| Compound | Symmetry | Theory | Result | experiment |
|---|---|---|---|---|
| Li₃Ag₂ | P4/mmm | PET-OMat-S (machine-learned potential) | volume 16.6 Å³ per atom | - |
| B2 NiMn | - | DFT (LDA) | volume 11.3 Å³ per atom | volume = 13.23 Å³/atom (diffraction) |
| Ta2NbCo9 | R3m | DFT (r2SCAN) | average DOS within approximately ±0.4 eV of the Fermi level 0.875 states/eV per atom | - |
| Ti3Co3Ge2Si | P-62m | DFT (LDA) | net spin moment 0.00 μB/atom | - |